According to PET-OMAD-S (machine-learned potential), InPtTl (space group F4̄3m) (remark: without LO-TO splitting) has an ω_max(Γ) of 126 1/cm.
According to PET-MAD-S 1.6 (machine-learned potential), Ag₄Lu₃Sc (space group Im3̄m) (remark: without LO-TO splitting) has an ω_max(Γ) of 164 1/cm.
According to SevenNet-0 (machine-learned potential), K3LaI6 (space group Fm-3m) (remark: without LO-TO splitting) has an ω_max(Γ) of 128 1/cm.
According to PET-MAD-S 1.6 (machine-learned potential), Al5P3As2 (space group I-4m2) (remark: without LO-TO splitting) has an ω_max(Γ) of 475 1/cm.
According to PBE, ordered Hf₀.₅Zr₀.₅O₂ (space group P4̄m2) ((001)-plane biaxial strain: +1.5%, cell clamped out of plane) (remark: without LO-TO splitting) has an ω_max(Γ) of 618 1/cm.
In the lab, unstrained TiO2 (anatase, I41/amd) shows a highest zone-centre phonon of 639 cm⁻¹ (powder, Raman). At the r²SCAN level, anatase TiO2 (space group I41/amd) (-3% biaxial strain in the (100) plane) (remark: without LO-TO splitting) shows an ω_max(Γ) of 697 1/cm.
According to GFN1-xTB (tight binding), rock salt NTi (space group Fm3̄m) ((001)-plane biaxial strain: +1.5%, cell clamped out of plane) (remark: without LO-TO splitting) has an ω_max(Γ) of 280 1/cm.
At the PET-MAD-S 1.6 (machine-learned potential) level, PtSbSr (space group P6̄m2) (lattice parameters set to BaPtSb values) (remark: without LO-TO splitting) shows an ω_max(Γ) of 171 1/cm.
According to PBE+D3(BJ), ordered CdS₀.₅Se₀.₅ (space group P4̄m2) (remark: without LO-TO splitting) has an ω_max(Γ) of 250 1/cm.
According to PET-OMAD-S (machine-learned potential), ZrTaVSi6 (space group P2) (remark: without LO-TO splitting) has an ω_max(Γ) of 404 1/cm.
Measurements on unstrained As (R-3m) find a highest zone-centre phonon of 257 cm⁻¹ (A1g mode, crystalline arsenic, Raman). According to PBE+D3(BJ), gray As (space group R3̄m) (uniaxially strained by +2.4% along [11̄00], zero transverse strain) (remark: without LO-TO splitting) has an ω_max(Γ) of 233 1/cm.
At the PBEsol level, InAgO (space group C2/c) (remark: without LO-TO splitting) shows an ω_max(Γ) of 440 1/cm.
At the r²SCAN+D3(BJ) level, sulvanite-type Cu₃Se₄Ta (space group P4̄3m) (under uniaxial strain of +0.8% in the [111] direction) (remark: without LO-TO splitting) shows an ω_max(Γ) of 281 1/cm.
According to LDA, SSeSn (space group C2/m) (remark: without LO-TO splitting) has an ω_max(Γ) of 305 1/cm.
In experiments on Ge0.25Si0.75 (diamond-type random alloy, Fd-3m), the highest zone-centre phonon is 502 cm⁻¹ (film, 300 K, Raman scattering). According to PBEsol, ordered Ge₀.₂₅Si₀.₇₅ (space group R3m) ((0001)-plane biaxial strain: +2%) (remark: without LO-TO splitting) has an ω_max(Γ) of 474 1/cm.
At the PBE level, In2NP (space group P3m1) (remark: without LO-TO splitting) shows an ω_max(Γ) of 468 1/cm.
At the PET-OMAD-S (machine-learned potential) level, a 2D form of S₂Ta (remark: without LO-TO splitting) shows an ω_max(Γ) of 375 1/cm.
According to PET-MAD-S 1.6 (machine-learned potential), SiTi (space group Fm3̄m) ((001)-plane biaxial strain: -0.5%) (remark: without LO-TO splitting) has an ω_max(Γ) of 431 1/cm.
In experiments on GaSb (F-43m), the highest zone-centre phonon is 226 cm⁻¹ (by Raman scattering, on a bulk sample). According to MACE-MPA-0 (machine-learned potential), GaSb (space group P4/mmm) (lattice parameters set to AlSb values) (remark: without LO-TO splitting) has an ω_max(Γ) of 107 1/cm.
In the lab, unstrained SeZn (zinc blende, F-43m) shows a highest zone-centre phonon of 205 cm⁻¹ (powder, 300 K, Raman scattering). At the PET-OMAD-S (machine-learned potential) level, SeZn (space group P6₃mc) (lattice parameters set to ZnS values) (remark: without LO-TO splitting) shows an ω_max(Γ) of 290 1/cm.
According to PET-OMAD-S (machine-learned potential), HgPb₃S₅Sn (space group I4mm) (remark: without LO-TO splitting) has an ω_max(Γ) of 260 1/cm.
According to revPBE+D3, hexagonal LaBr3 (space group P63/m) (remark: without LO-TO splitting) has an ω_max(Γ) of 165 1/cm.
As measured, unstrained AlSb (F-43m) has a highest zone-centre phonon of 319 cm⁻¹ (infrared reststrahlen reflectivity). At the PBE level, wurtzite AlSb (space group P63mc) (+0.5% biaxial strain in the (11-20) plane) (remark: without LO-TO splitting) shows an ω_max(Γ) of 308 1/cm.
At the GFN1-xTB (tight binding) level, zinc blende CGe (uniaxially strained by +3.6% along [111], zero transverse strain) (remark: without LO-TO splitting) shows an ω_max(Γ) of 583 1/cm.